Computed values

PBE run on GaSb (remark: without LO-TO splitting) finished: highest phonon wavenumber at q = 0 (without LO–TO splitting) = 218 1/cm; vs measured: highest zone-centre phonon = 225.6 cm⁻¹ (zinc blende, Raman scattering)
PBEsol run on PrNi2B2C (I4/mmm), biaxial ε∥ = -1.2%, (110) plane finished: mean in-plane stress (negative in compression) = -4.029 GPa
PBEsol run on Ni3Si (Fm-3m) finished: formation energy from the elements = -0.45 eV per atom; vs measured: Ni3Si (Pm-3m): formation enthalpy = -149 kJ/mol (298 K)
PBE run on antiperovskite Co3InN finished: DOS at EF = 0.527 states/eV per atom, spin polarization near the Fermi level = -31.02 %, largest atomic spin magnetic moment = 0.952 μ_B
LDA run on HfRhGe (P-62m) finished: DOS near EF (about ±0.2 eV) = 0.661 states/eV per atom
r2SCAN run on Ag2MgPb (P63/mmc) finished: theoretical density = 8.285 g/cm3, nearest-neighbor distance averaged over all atoms = 2.830 Å, cell parameter a = 4.914 Å, lattice constant c = 8.573 Å, average Ag-site bond length (11 nearest neighbors) = 3.117 Å
LDA run on ordered W0.5Mo0.5 (Cmme) finished: cell volume per atom = 15.2 Å³/atom
GFN1-xTB (tight binding) run on InGa2As3 (P3m1), +1.6% biaxial strain parallel to (10-10), zero out-of-plane strain finished: lowest optical phonon frequency at Γ (imaginary shown as negative) = 30.58 1/cm
PBEsol run on BaFe2HfO6 (R3) finished: largest atomic spin magnetic moment = 3.664 μ_B
PBE run on LiSn3O4 (Cmmm), pressurized to 20 GPa finished: cell volume per atom = 12.3 Å³/atom
PBEsol run on Ba2ZrPbO6 (I4/m), biaxial ε∥ = +1.6%, (001) plane finished: cell volume per atom = 15.3 Å³/atom
GFN1-xTB (tight binding) run on Ga2AlAs3 (Imm2), biaxial ε∥ = -2%, (001) plane finished: E(ε) − E(0) = 5.134 meV atom⁻¹, mean in-plane stress (negative in compression) = -1.827 GPa
PBEsol run on IrPt3Si4 (Pm), applied [001]–[010] shear of +1.5% finished: DOS near EF (about ±0.2 eV) = 0.245 states/eV per atom
PET-OMAD-S (machine-learned potential) run on HfWO4 (P2_1), +3.6% axial strain in the [100] direction finished: cell volume per atom = 10.9 Å³/atom
PBE run on Pb2TiNbO6 (P4/mmm), at 5 GPa finished: volumetric strain = -2.706 %
Stillinger-Weber (force field) run on GaN, biaxial ε∥ = -2%, (0001) plane (remark: without LO-TO splitting) finished: highest phonon wavenumber at q = 0 (without LO–TO splitting) = 888 1/cm; vs measured: unstrained GaN (P63mc): highest zone-centre phonon = 692 cm⁻¹ (300 K, inelastic x-ray scattering)
PBEsol run on MnV (Pm-3m) finished: bulk modulus B0 = 264 GPa
PET-OMat-S (machine-learned potential) run on Ca2MnCuO6 (P4/mmm) finished: bulk modulus B0 = 135 GPa
r2SCAN run on PbTi2NbO6 (P4/mmm) (remark: doubtful: it includes the strain energy of another functional's geometry) finished: formation energy from the elements = -2.30 eV per atom
PBE+D3(BJ) run on ZrTe2 (P-3m1), biaxial ε∥ = -0.75%, (0001) plane finished: strain perpendicular to the (0001) plane = 0.387 %
SevenNet-0 (machine-learned potential) run on W3N8 (Cmmm), +1% biaxial strain parallel to (100), zero out-of-plane strain (remark: doubtful: it relaxed to a cell whose proportions differ from the given one's by over 8%) finished: E(ε) − E(0) = 4.096 meV atom⁻¹, mean in-plane stress (negative in compression) = 4.960 GPa
LDA (VWN) run on SnPtSe2S2, two-dimensional structure, +4.5% in-plane biaxial strain finished: calculated bandgap energy = 0.92 eV
PBE run on ordered In1.5Al0.5NSb (Cmm2) finished: DOS near EF (about ±0.2 eV) = 0.280 states/eV per atom
r2SCAN run on ZrCu (Pm-3m), biaxial ε∥ = -0.75%, (001) plane finished: calculated bandgap energy = 0.00 eV